Crystal, Symmetry, Case, lab value, Theory, Remark, Result
MoS2 (molybdenum disulfide), -, "two-dimensional crystal, uniaxial ΔL/L_0 = -1.6% along the in-plane direction orthogonal to a shortest lattice vector", -, HSE06@PBE, -, ionization potential 6.05 eV
Rb2MnSnO3, Pnma, -, -, PBE+U, -, formation energy per atom -1.68 eV/atom
wurtzite zinc telluride, -, -, "ZnTe (P63mc): band gap = 2.3 eV (nanostructure, micro-photoluminescence of single nanowires at room temperature)", GLLB-SC, -, theoretical energy band gap 2.12 eV
ordered InP0.5As0.5, R3m, -, -, GFN1-xTB (tight binding), -, atomic volume 27.3 Å3/atom
NiAgCo2, P4mm, -, -, EAM (force field), -, B_0 138 GPa
LuScSi2O7, C2, -, -, HSE06, -, theoretical energy band gap 6.60 eV
Cu2CdGeO4, P-3m1, constrained to the Cu2PbGeO4 lattice, -, PBEsol, -, density of states N(E) averaged over approximately E_F ± 0.2 eV 0.604 states/eV per atom; spin polarization P close to the Fermi level -36.77 %; highest spin moment of any atom 0.206 μB
CdTiO3 (cadmium titanate), R3c, -, "CdTiO3 (Pnma): band gap = 2.8 eV (powder, diffuse reflectance)", LDA, -, theoretical minimum direct energy gap 2.477 eV
CaZrAs2, R-3m, -, -, TPSS, -, atomic volume 23.1 Å3/atom
Nb2C (diniobium carbide), P-3m1, -, -, r2SCAN, -, density of states N(E) averaged over approximately E_F ± 0.2 eV 0.334 states/eV per atom
MoRu3, P63/mmc, -, -, PBE, -, D_calc 11.64 g/cm3; mean nearest-neighbour (NN) spacing 2.694 Å; lattice parameter a 5.494 Å; lattice parameter c 4.355 Å; average nearest-neighbor distance at the 12-coordinate Ru site 2.720 Å
NiAg, R-3m, -, -, LDA, -, longitudinal sound speed in the polycrystalline material 5.117 km s⁻¹; polycrystalline transverse sound velocity 2.523 km s⁻¹; θ_D^el 357.2 K
MnMoO3F2, Cmcm, -, -, PBE+U, -, lattice parameter a 3.663 Å; unit-cell edge length b 10.54 Å; lattice parameter c 10.03 Å
paraelectric lithium niobate, R-3c, "+1% biaxial strain in (0001), no Poisson relaxation", -, PBE, -, "strain energy E_s 1.854 meV per atom; average in-plane normal stress (+ tensile, − compressive) 3.183 GPa"
Mn6RuPtN2, P4/mmm, (001) in-plane biaxial strain of -0.75%, -, MACE-MPA-0 (machine-learned potential), -, atomic volume 11.1 Å3/atom
CdSnO2, P4/nmm, at 1.5 GPa, -, PBEsol, -, atomic volume 19.1 Å3/atom
ZrTiNbN3, I4mm, -1% biaxial strain in the (001) plane, -, LDA, -, density of states N(E) averaged over approximately E_F ± 0.2 eV 0.421 states/eV per atom
C (carbon), -, two-dimensional crystal, -, PBE, without LO-TO splitting, highest-frequency Γ mode without LO–TO splitting 1560 cm-1
BaSnZr2O6, I-42m, -, -, MACE-MPA-0 (machine-learned potential), -, formation energy per atom -2.93 eV/atom
TiTaRu2, Fm-3m, -, -, PBEsol, -, minimum optical phonon frequency ω_min at the Γ point (imaginary modes negative) 167.4 cm-1
CdSbSnCl, Pmmn, -, -, PBEsol, -, density of states N(E) averaged over approximately E_F ± 0.2 eV 0.247 states/eV per atom
α-LiH2N, -, -, -, PBEsol, -, theoretical energy band gap 3.26 eV
Heusler Co2FeSi, -, -, "ordered moment = 2.6 μB (L2_1 full Heusler, for Fe, 300 K, XMCD at L2)", r2SCAN, -, average Fermi velocity 9.250 10⁵ m/s; highest spin moment of any atom 3.089 μB
SnMgO2, P4mm, -, -, PBE+D3(BJ), -, formation energy per atom -1.78 eV/atom
CoNi3, Cmmm, -, -, PET-OMat-S (machine-learned potential), -, formation energy per atom 0.01 eV/atom
cubic BaTiO3, Pm-3m, -4.5% biaxial strain in the (110) plane, unstrained BaTiO3 (Pm-3m): volume = 12.87 Å³/atom (diffraction), PBE, -, atomic volume 12.2 Å3/atom
AuCrO2, C2/m, -, -, LDA+U, -, magnetic moment per atom 0.00 Bohr magnetons per atom
Ba3SrTaNbO9, P3m1, -, -, PBEsol, -, hole effective mass m_h* harmonically averaged over directions 1.671 m_e
Cr3SiO8, Pmmm, +2.4% uniaxial strain along [001], -, PBEsol, -, density of states N(E) averaged over approximately E_F ± 0.4 eV 0.341 states/eV per atom; spin polarization P close to the Fermi level 98.15 %; highest spin moment of any atom 2.130 μB
NiCo2B, Pnma, -, -, SCAN, -, density of states N(E) averaged over approximately E_F ± 0.4 eV 0.727 states/eV per atom; spin polarization P close to the Fermi level -55.84 %; highest spin moment of any atom 1.499 μB
SnWS2Se2, P-6m2, -, -, PBE+D3(BJ), -, D_calc 6.996 g/cm3; mean nearest-neighbour (NN) spacing 2.610 Å; lattice parameter a 3.307 Å; lattice parameter c 13.14 Å; average nearest-neighbor distance at the 6-coordinate Sn site 2.777 Å
BaB2ZrO6, R-3, -, -, PBEsol, -, hole effective mass m_h* harmonically averaged over directions 3.055 m_e